First-principles data

Compound & Space group & Method & Bulk modulus [GPa] & experimental value \\
\hline
Mg3HgN2O & P4/mmm & CHGNet 0.3.0 (machine-learned potential) & 81 & - \\
CeNF & R-3m & PBEsol & 134 & - \\
CoPd3Ni4 & P4/mmm & EAM (force field) & 153 & - \\
CSi5 & R32 & r2SCAN & 108 & - \\
zinc-blende InSb & F-43m & PBEsol & 44 & bulk modulus 47.3 GPa \\
Rh2Al2Si & P-3m1 & r2SCAN & 182 & - \\
Ti2FeNi9 & P4/mmm & EAM (force field) & 149 & - \\
Nb2MoGe2 & P4/mbm & HSE06 & 208 & - \\